Computed values

Within PBEsol, Sr₂Na₂AsPO₈ (space group Amm2) is found to have an enthalpy of formation of -2.4 eV atom⁻¹.
Within r²SCAN+SOC, InGaAsSb (space group P4mm) (under biaxial strain of -0.75% in the (001) plane) is found to have a volume per atom of 26 Å³ per atom.
Within PBEsol, Hf3Cu (space group P4/mmm) is found to have a C13 of 102.3 GPa, a C33 of 167.6 GPa, a C44 of 66.07 GPa, a direction-averaged Drude plasma frequency of 3.512 eV, a ħω_p,ab of 3.726 eV and an intraband plasma energy for polarisation parallel to the c axis of 3.038 eV.
Within r²SCAN, Ni₂CoGa (space group F4̄3m) is found to have a ρ_calc of 9.005 g/cm3, a mean nearest-neighbour distance of 2.452 Å, an a-axis lattice constant of 5.662 Å and a mean distance between the nickel site and the 8 closest atoms of 2.452 Å.
CaSn₂ (space group P3̄m1) (+1.5% uniaxial strain parallel to [112̄0]) was studied in LDA, where its E_strain equals 0.530 meV per atom and its axial stress under uniaxial loading (tensile positive) equals 0.470 GPa.
VIr₂Rh (space group P4/mmm) was studied in r²SCAN+SOC, where its density of states within about 0.2 eV of the Fermi energy equals 0.492 states/eV per atom and its average Fermi velocity equals 5.057 10⁵ m/s.
Within PBEsol, MgPdF₆ (space group Fm3̄m) is found to have a bulk modulus B of 79 GPa.
Within optB88-vdW, CuAg₂Al (space group I4/mmm) (in the CuAg₂In lattice) is found to have a density of states within about 0.2 eV of the Fermi energy of 0.332 states/eV per atom and an average Fermi velocity of 10.63 10⁵ m/s.
Within r²SCAN, SnGe (space group C2/m) (at 6 GPa) (remark: without LO-TO splitting) is found to have a highest phonon wavenumber at q = 0 (without LO–TO splitting) of 299 cm-1.
Within PBEsol, NaGeSb (space group P3m1) is found to have a lowest ω_opt(Γ) (< 0 if imaginary) of 85.76 cm-1.
Within HSE06, InBiO₄ (space group Cmmm) (+1.5% biaxial strain in (001), no Poisson relaxation) is found to have a calculated Eg (direct) of 0.762 eV, an E_strain of 6.323 meV per atom and an average in-plane stress (tensile positive) of 4.751 GPa.
Within r²SCANh, Mg₂Bi₂S₄IBr (space group Cm) is found to have a mixing enthalpy with respect to C2/m MgBiS₂Br and C2/m MgBiS₂I of -2.498 meV per atom.
Within LDA, rutile-type ZrO2 (space group P42/mnm) is found to have a calculated Eg (direct) of 3.502 eV. In experiments on ZrO2 (monoclinic, P21/c), the smallest direct gap is 5.3 eV (electron energy loss spectroscopy).
Within PBEsol, Hf₃Sn (space group Pm3̄m) is found to have an enthalpy of formation of -0.3 eV atom⁻¹.
Within r²SCAN+D3(BJ), CdZn₄O₅ (space group I4/mmm) (remark: doubtful: it includes the strain energy of another functional's geometry) is found to have an enthalpy of formation of -1.4 eV atom⁻¹.
SnSi₂ (space group P3m1) (+3.6% biaxial strain in (0001), no Poisson relaxation) was studied in r²SCAN, where its mean nearest-neighbour distance equals 2.524 Å, its d_min(Sn–first shell) equals 2.617 Å and its longest Sn bond length in the first coordination shell equals 2.640 Å.